{"compound": "Ge5Si", "space_group": "Imm2, no. 44", "method": "PET-MAD-S 1.6 (machine-learned potential)", "enthalpy of formation [eV per atom]": 0.00}
{"compound": "SnF4", "space_group": "I4/mmm", "system": "sheet, 1 layer", "method": "HSE06@PBE", "computed direct gap E_g,dir [eV]": 6.792}
{"compound": "normal spinel magnesium aluminate", "system": "neutral magnesium vacancy, 28-atom cell", "method": "LDA", "net μ_spin per cell [μ_B]": 2, "maximum local spin moment [μ_B]": 0.365}
{"compound": "ordered Cs0.5K0.5Sn2Cl5", "space_group": "I422, no. 97", "method": "PBE", "computed band gap [eV]": 3.05}
{"compound": "Ag", "space_group": "Fm-3m", "system": "neutral H interstitial, 27-atom cell", "method": "LDA", "remark": "doubtful: the k-mesh, or the interpolation on it, may be too coarse", "density of states N(E) averaged over approximately E_F ± 0.4 eV [states/eV per atom]": 0.256}
{"compound": "ZrMo2 Laves phase", "system": "neutral molybdenum antisite on the zirconium site, 24-atom cell, Mo-rich", "method": "PET-OMAD-S (machine-learned potential)", "energy of formation [eV]": 1.16}
{"compound": "NbWGeSi3", "space_group": "Amm2, no. 38", "method": "PBEsol", "density of states N(E) averaged over approximately E_F ± 0.2 eV [states/eV per atom]": 0.265}
{"compound": "TiTaSi4", "space_group": "C2, no. 5", "system": "arsenic replacing silicon (site 1 of 4), 1 in 20", "method": "SevenNet-l3i5 (machine-learned potential)", "substitution energy [eV]": 0.40}
{"compound": "antifluorite sodium selenide", "space_group": "Fm-3m, no. 225", "system": "(110) face, 4.8 Å film", "method": "LDA", "E_vac − E_CBM [eV]": 2.58}
{"compound": "ordered Si0.5Sn0.5", "space_group": "P-6m2, no. 187", "method": "r²SCAN", "average volume per atom [Å³ per atom]": 27.1}
{"compound": "Ni3Sn2Sb2", "space_group": "C2/m, no. 12", "method": "SevenNet-0 (machine-learned potential)", "enthalpy of formation [eV per atom]": -0.24}
{"compound": "indium", "space_group": "P63/mmc, no. 194", "system": "(0001) face, 5.4 Å film", "experimental value": "In (phase not stated): work function = 4.12 eV (polycrystal or average over low-index faces)", "method": "rSCAN", "work function Φ [eV]": 4.22}
{"compound": "K5AuAs2", "space_group": "P63/mmc, no. 194", "method": "MS2", "computed band gap [eV]": 0.76}
{"compound": "BiSbSeTe2", "space_group": "C2/m", "system": "sheet, 1 layer", "method": "LDA", "valence band maximum below the vacuum level [eV]": 5.38}
{"compound": "tantalum disulfide", "system": "isolated sheet", "method": "rev-vdW-DF2", "work function Φ [eV]": 5.33}
{"compound": "ScTa3Re2", "space_group": "Imm2, no. 44", "method": "PBE", "density of states N(E) averaged over approximately E_F ± 0.4 eV [states/eV per atom]": 0.470}
{"compound": "LiAgSnSbAs", "space_group": "Pmm2", "method": "LDA", "remark": "doubtful: it includes the strain energy of another functional's geometry", "mixing enthalpy with respect to P-4m2 LiAgSnSb2 and P-4m2 LiAgSnAs2 [meV per atom]": 9.340}
{"compound": "ordered Sb2Se0.25S0.25Te2.5", "space_group": "P-1, no. 2", "method": "HSE06", "remark": "doubtful: it includes the strain energy of another functional's geometry", "mixing enthalpy with respect to C2/m Sb4SeTe5 and C2/m Sb4STe5 [meV per atom]": 0.636}
{"compound": "MnGa", "system": "slab model of the (110) surface, about 9 Å thick ({100} on the underlying cubic axes), with Sn for the outermost Ga", "method": "revPBE", "work function Φ [eV]": 3.91}
{"compound": "open-framework Si (Si24)", "space_group": "Cmcm", "system": "(001) surface, 12.7 Å film, hydrogen-capped", "experimental value": "bulk Si (open-framework Si24, Cmcm): band gap = 1.3 eV (quasidirect)", "method": "PBE", "computed band gap [eV]": 0.55}
{"compound": "HfZrTi2Si8", "space_group": "Cm", "system": "Ta substituting for Ti, 1 in 4", "method": "MACE-MPA-0 (machine-learned potential)", "substitution energy [eV]": 0.64}
{"compound": "PdSn4", "space_group": "Ccce, no. 68", "system": "(110) face, 8.4 Å film", "method": "WC", "work function Φ [eV]": 4.16}
{"compound": "c-sodium thiophosphate", "system": "(001) face, 10.4 Å film", "method": "PBEsol", "average nearest-neighbour interatomic distance [Å]": 2.345, "slab thickness between the outermost nuclei [Å]": 9.397, "shortest interatomic distance [Å]": 2.051}
{"compound": "alpha-quartz SiO2", "space_group": "P3221", "system": "(0001) surface, 5.5 Å film", "experimental value": "SiO2 (amorphous): ionisation energy = 9.4 eV", "method": "PBEsol", "valence band maximum below the vacuum level [eV]": 8.25}
{"compound": "HgZn2Se3", "space_group": "Imm2, no. 44", "system": "(100) face, 4.1 Å film", "method": "HSE06@PBE", "computed band gap [eV]": 2.78}
{"compound": "lithium oxide", "space_group": "R-3m, no. 166", "system": "neutral oxygen vacancy, under +1.6% of biaxial strain in the (111) plane, 24-atom cell", "experimental value": "undoped Li2O (Fm-3m): band gap = 8.0 eV", "method": "PBEsol", "computed largest gap near E_F [eV]": 2.130, "computed energy of the lowest unoccupied state relative to the highest occupied state [eV]": 1.784}
{"compound": "iron rhodium", "system": "slab model of the (110) surface, about 10 Å thick, with Mn for the outermost Fe", "method": "PBEsol", "magnetic moment [μB per atom]": 2.18}
{"compound": "Cu", "system": "(0001) film, about 8 Å thick, with Rh for the outermost Cu", "method": "PBEsol", "average nearest-neighbour interatomic distance [Å]": 2.523, "out-of-plane distance between the outermost atoms [Å]": 6.382, "distance from a substituted site to the nearest host atom in the film [Å]": 2.605}
{"compound": "ordered Zr0.5Ti0.5S", "space_group": "P4mm, no. 99", "system": "(110) face, 4.9 Å film", "method": "PBEsol", "surface energy [J m-2]": 0.58}
{"compound": "Cs4NF", "space_group": "C2/m, no. 12", "method": "WC", "computed band gap [eV]": 0.00}
{"compound": "In5BN4P2", "space_group": "P3m1", "method": "PBEsol", "lattice constant a [Å]": 3.525, "unit-cell parameter c [Å]": 18.08}
{"compound": "scheelite-type lead tungstate", "system": "(001) face, 6.1 Å film", "method": "PET-OMat-S (machine-learned potential)", "surface energy [J m-2]": 0.20}